Computed values

crystal; symmetry; system; functional; remark; result; lab value
Li2 O3 Ti1; #71; under +3.38% shear between [001] and [100]; rigid-ion Morse (force field); -; "strain energy E_s 1.243 meV atom⁻¹; tangential stress 1.313 GPa"; -
Co2 Fe1 Mn1 Ni4; #25; +1% (010) biaxial strain; DFT-PBE; -; total magnetic moment per atom 1.45 μB/atom; -
NaPF6; Fm-3m; -; AM05; -; volume 15.1 Å³ per atom; volume 13.79 Å³/atom (diffraction)
C1 N2 Nb2 Ta1; #12; -; MACE-MPA-0 (machine-learned potential); -; "Hill-averaged shear modulus G_H 78.06 GPa; VRH Young's modulus 217.2 GPa; isotropic Poisson ratio (VRH) 0.391; longitudinal sound velocity v_l (polycrystalline) 6.561 km s⁻¹; isotropic aggregate V_S 2.775 km s⁻¹; elastic Debye temperature θ_D 418.7 K"; -
Hg2ZnSe3; I-4m2; -; Stillinger-Weber (force field); -; bulk elastic modulus 56 GPa; -
Co5 Mn1 Pd2; #156; -; MACE-MPA-0 (machine-learned potential); -; "Hill-averaged shear modulus G_H 62.08 GPa; VRH Young's modulus 164.5 GPa; C11 250.2 GPa; C12 115.5 GPa; C13 95.71 GPa; C33 294.5 GPa"; -
Hf2GeTiO8; P-42m; on the lattice of Hf2ZrTiO8; DFT-PBEsol; -; "nearest-neighbor distance averaged over all atoms 1.917 Å; avg. NN distance at the Ge site (8 neighbors) 2.212 Å"; -
eta-Cu2In; #194; -; DFT-r2SCAN; -; volume 14.9 Å³ per atom; -
O8 Si1 Sn6; #186; uniaxial strain ε = +1% along [0001]; HSE06@PBE; -; calculated E_g (direct) 2.574 eV; -
AuIn2; Fm-3m; -; DFT-PBEsol; -; elastic Debye temperature θ_D 172.8 K; Debye temperature 187 K (CaF2 type, calorimetric, from 1.4-4.2 K heat capacity, low-temperature calorimetry)
Au1 Cl6 K2 Sb1; #225; -; rev-vdW-DF2; doubtful: the gap is so narrow that the bands may be crossed or inverted; calculated E_g (direct) 1.411 eV; -
NaThCuS3; Cmcm; -; DFT-r2SCAN; -; min. optical phonon freq. at Γ (imag. as negative) 48.67 1/cm; -
HfTiSi2O8; I-4m2; -2.4% biaxial strain in the (001) plane; DFT-PBE; -; volume 10.2 Å³ per atom; -
ordered CdS0.2Se0.8; #160; -; Stillinger-Weber (force field); -; min. optical phonon freq. at Γ (imag. as negative) 42.43 1/cm; -
B2 YZn; Pm-3m; +2% biaxial strain in the (111) plane, other dimensions held; DFT-PBE; -; min. optical phonon freq. at Γ (imag. as negative) 135.4 1/cm; -
Al2 Ga1 In2 P5; #44; -; WC; -; calculated electronic band gap 1.41 eV; -
Al2 As5 B1 In2; #160; -; DFT-r2SCAN; doubtful; DOS within ~0.2 eV of E_F 0.024 states/eV per atom; -
C1 Fe2 Li2 S1; #99; -; PW91; doubtful: it includes the strain energy of another functional's geometry; formation enthalpy -0.30 eV atom⁻¹; -
LiNbO3-type ZnSnO3; #161; -; DFT-PBEsol; doubtful; formation enthalpy -1.62 eV atom⁻¹; -
orthorhombic Bi2S3; -; +2.4% (001) biaxial strain; r2SCAN+D3(BJ); -; "strain energy E_s 6.044 meV atom⁻¹; mean in-plane stress (negative in compression) 1.588 GPa"; -
C3 Ge3 Si4 Sn2; #156; at 2 GPa; rev-vdW-DF2; -; volume 16.2 Å³ per atom; -
MnP-type NiSi; Pnma; +2.4% biaxial strain in the (001) plane; DFT-r2SCAN; -; DOS within ~0.2 eV of E_F 0.246 states/eV per atom; -
GaBi; F-43m; on the lattice of GaSb; DFT-PBEsol; -; bulk elastic modulus 67 GPa; -
ordered CdSe0.25Te0.75; #25; -; DFT-PBEsol; -; calculated E_g (direct) 0.470 eV; -